Calculated properties

PET-MAD-S 1.6 (machine-learned potential) predicts that rock-salt SnS (space group Fm-3m) (remark: doubtful: it includes the strain energy of another functional's geometry) has an E_form of -0.42 eV per atom. Measurements on SnS (Pnma) find a formation enthalpy of -100 kJ/mol (298 K).
SevenNet-0 (machine-learned potential) gives Ba4ZrSnO8 (space group C2/m) a G_VRH of 50.88 GPa, a polycrystalline Young's modulus (Hill) of 130.2 GPa, a Poisson's ratio (Voigt–Reuss–Hill average) of 0.280, a longitudinal sound velocity v_l (polycrystalline) of 5.230 km s⁻¹, an aggregate shear-wave velocity V_S of 2.893 km s⁻¹ and a Debye temperature (elastic) of 370.9 K.
PBE gives GaAl2P3 (space group P3m1) (-1% biaxial strain in the (11-20) plane) a calculated band gap E_g of 1.45 eV.
PBEsol gives rock-salt ScN (space group Fm-3m) (remark: without LO-TO splitting) a maximum zone-center phonon frequency (no LO-TO splitting) of 304 cm⁻¹. When ScN (Fm-3m) is measured, the highest zone-centre phonon is 340.7 cm⁻¹ (film, spectroscopic ellipsometry).
r²SCAN gives ScAl₃N₄ (space group Pm-3m) a calculated E_g^dir of 2.617 eV.
HSE06@PBE gives SnGeO4 (space group P2/c) (-2% biaxial strain in the (001) plane) a calculated band gap E_g of 3.11 eV.
PBE gives SrCaTi2O6 (space group I-42m) an E_form of -3.13 eV per atom.
r²SCAN gives Nb₃AlC₂ (space group P6₃/mmc) a density of states N(E) averaged over approximately E_F ± 0.4 eV of 0.282 states/eV per atom.